BaAu2SiTe3Se (space group P1) by GW (G₀W₀@HSE06) => calculated min. direct gap 1.631 eV
tetragonal GeSi7 (space group P-4m2), +4.5% biaxial strain in the (001) plane, other dimensions held by DFT-LDA (remark: doubtful: the gap is so narrow that the bands may be crossed or inverted) => calculated min. direct gap 0.277 eV
cubic LiTiRhPb (space group F-43m), on the lattice of LiZrRhPb by HSE06 hybrid DFT => calculated min. direct gap 1.813 eV
LiSrP (space group P63/mmc), on the lattice of LiBaP by TPSS => calculated min. direct gap 1.132 eV
Si7C (space group I-42m) by r²SCAN0 => calculated min. direct gap 1.719 eV
rhombohedral MgGeN2 (space group R3m) by HSE06 hybrid DFT => calculated min. direct gap 1.472 eV [observed: MgGeN2 (Pna21): band gap 4.28 eV (film, optical transmittance)]
Cd8S5Te3 (space group P3m1) by M06-HF => calculated min. direct gap 5.404 eV
Cu2ZnSnS4 (space group I-4), +1.2% biaxial strain in the (001) plane by revPBE0 => calculated min. direct gap 1.963 eV
α-PbO, +3% biaxial strain in the (110) plane, other dimensions held by r²SCAN+rVV10 => calculated min. direct gap 2.510 eV [observed: unstrained PbO (P4/nmm): smallest direct gap 2.84 eV (300 K, optical absorption)]
tetragonal MgSnO2 (space group I4mm) by HSE06+D3 => calculated min. direct gap 3.110 eV
orthorhombic GaVO4 (space group Cmcm) by r²SCAN0 => calculated min. direct gap 5.843 eV
epsilon-InSe, -1.2% biaxial strain in the (0001) plane by HLE17 => calculated min. direct gap 1.081 eV [observed: unstrained InSe (P-6m2): band gap 1.31 eV (4 K, near-band-edge photoluminescence peak)]
rhombohedral CoIr3Sb4Se4 (space group R3) by HSE06 hybrid DFT => calculated min. direct gap 1.902 eV
trigonal FrAg3S2 (space group P-3m1) by r²SCAN+SOC => calculated min. direct gap 2.570 eV
monoclinic Cd4SeTe3 (space group Pm) by HSE06 hybrid DFT => calculated min. direct gap 1.301 eV
monoclinic TlAuI2 (space group C2/m), +1% uniaxial strain along [001] by WC => calculated min. direct gap 2.062 eV
orthorhombic K2O (space group Pnma) by DFT-LDA => calculated min. direct gap 2.154 eV
α-HgS, +1.6% biaxial strain in the (11-20) plane by SCAN0 => calculated min. direct gap 3.261 eV [observed: unstrained HgS (P3121): band gap 2.0 eV (red form)]
tetragonal K2SeI4 (space group I4/mmm), +2.25% shear strain between [001] and [110] by r²SCAN+SOC => calculated min. direct gap 1.677 eV
Sn3S2BrCl (space group Cm) by DD-RSH-CAM+SOC => calculated min. direct gap 1.148 eV
rhombohedral RbAg2YCl6 (space group R-3) by r²SCANh+SOC => calculated min. direct gap 4.587 eV
rhombohedral CdSb2PbO6 (space group R3) by DFT-LDA => calculated min. direct gap 1.772 eV
orthorhombic FeSe2, +3% biaxial strain in the (010) plane by MN15-L => calculated min. direct gap 1.361 eV
rhombohedral TaTe2H (space group R3m) by LDA (VWN) => calculated min. direct gap 1.610 eV